First-principles data

Compound	Symmetry	System	observed	Theory	Remark	Result
NaCaBi₂	P4/mmm, #123	ion: Bi, by: vacancy, directions: 1	-	a learned potential (on structures that it relaxed and DFT didn't)	-	ML-potential V_Bi hopping barrier E_mig for the easiest percolating pathway 0.62 eV
(001)-oriented Si₃P₄ surface	I4̄2m, #121	-	-	r2SCAN	-	ionization potential (IP) 5.47 eV
lanthanum orthoferrite (LaFeO₃)	-	-	density = 6.631 g/cm³ (perovskite, from unit-cell volume)	r²SCAN+U	-	ρ_calc 6.60 g/cc; energy above the lowest-energy combination of other phases -80 meV per atom
X2-Sc2SiO5	C2/c	interstitial S	-	the study of a defect (r²SCAN, against HSE06's band edges)	-	defect formation enthalpy at mid-gap EF under the growth conditions most favourable to the defect 2.53 eV; interstitial E_f at EF = Eg/2 (elemental chemical potential) 2.53 eV
Sb16Se21S3	P-1	-	-	r²SCAN+rVV10	-	bulk modulus K 26 GPa
Ti₃₆B	P3̄m1, #164	spin polarisation off	-	r2SCAN	-	ρ_calc 4.55 g/cc; atomisation energy per atom 4.72 eV per atom; D(EF) 0.802 per eV per atom
Hf₂ZnN	Cmcm, #63	-	-	r2SCAN	-	crystal elongation from the Wulff construction 1.02; ECS flatness 1.13; fraction of the Wulff shape covered by the predominant {hkl} family 29 %; Wulff-averaged surface energy 1.859 J m⁻²; formation energy of a 5 nm nanoparticle -0.869 eV per atom; sphericity of the equilibrium crystal shape 0.93
CaCeReH6	F-43m	-	-	HSE06	-	magnetic moment per atom 0.00 μ_B/atom
TaFe₂B₂	I4/mmm, #139	-	-	r²SCAN+rVV10	the magnetic order is undecided	magnetic moment per atom 0.00 μ_B/atom
antimony triazide	R3̄, #148	-	-	r²SCAN+rVV10	-	G-modulus 10 GPa; Young modulus 25 GPa
Al2Ge2O7	C2/c	interstitial Ar	-	the study of a defect (r²SCAN, against HSE06's band edges)	-	defect formation enthalpy at mid-gap EF under the growth conditions most favourable to the defect 3.25 eV; interstitial E_f at EF = Eg/2 (elemental chemical potential) 3.25 eV
stannite Ag2CdGeSe4	I-42m	-	-	HSE06+D3	-	calculated bandgap 0.96 eV
Si₁₉Te₈	R3c, #161	-	-	r2SCAN	-	magnetic moment per atom 0.00 μ_B/atom
SrPb₃S₄	R3̄m, #166	-	-	HSE06	-	calculated Eg (direct) 1.43 eV
luzonite-type In3GaAs4	P-43m	-	-	HSE06	-	V/N 27.0 Å^3/atom
AgIn₂AsS₂	I4̄m2, #119	-	-	r²SCAN+rVV10	-	ρ_calc 5.17 g/cc; energy above the lowest-energy combination of other phases 53 meV per atom; atomisation energy per atom 3.40 eV per atom
La₈Ir₂₄Al₁₅Si	Cmm2, #35	-	-	r2SCAN	-	ρ_calc 12.20 g/cc; energy above the lowest-energy combination of other phases 43 meV per atom; atomisation energy per atom 6.36 eV per atom; D(EF) 0.53 per eV per atom
Mg₄Mo₂O₉	P3̄c1, #165	spin polarisation off	-	HSE06	-	ΔHf -2.35 eV per atom
A15 Nb₃Ir	-	-	band gap = 0 eV (a metal, no gap)	r2SCAN	-	calculated bandgap 0.00 eV
(211)-oriented Ta₃Ge₂ surface	P4/mbm, #127	-	-	r2SCAN	-	workfunction 4.23 eV
(101̄0)-oriented LaHSiO₃ surface	P6̄2c, #190	-	-	r2SCAN	-	ionization potential (IP) 5.21 eV
In₂Ti₂O₇	C2/m, #12	-	-	r2SCAN	-	ε∞ (r2SCAN) 4.18
Y6WO12	R-3	-	-	QSGW	-	QSGW direct band gap 6.29 eV
BaSr₂SeO₆	P2₁/c, #14	spin polarisation off	-	r²SCAN+rVV10	-	ΔHf -2.28 eV per atom